First-principles data

InGa3Sb4 (R3m), at 2 GPa by PBE+D3(BJ) => computed band gap 0.00 eV [experimental value: Ga0.75In0.25Sb (alloy, F-43m) at ambient pressure: band gap 0.5 eV (polycrystal, 300 K, electrical and optical)]
GeF2 (No. 62), uniaxial ε_[010] = +3%, ε⊥ = 0 by rev-vdW-DF2 => computed band gap 4.14 eV
ordered Sn0.25Ge0.125Si0.625 (No. 35) by DFT-PBEsol (remark: doubtful: the gap is so narrow that the bands may be crossed or inverted) => computed band gap 0.14 eV
Ga2AlN3 (No. 186), [0001]–[11-20] shear strain: +3.38% by PBE0@PBE => computed band gap 4.45 eV [experimental value: Ga2AlN3 (alloy, P63mc): band gap 4.09 eV (film, photoluminescence peak)]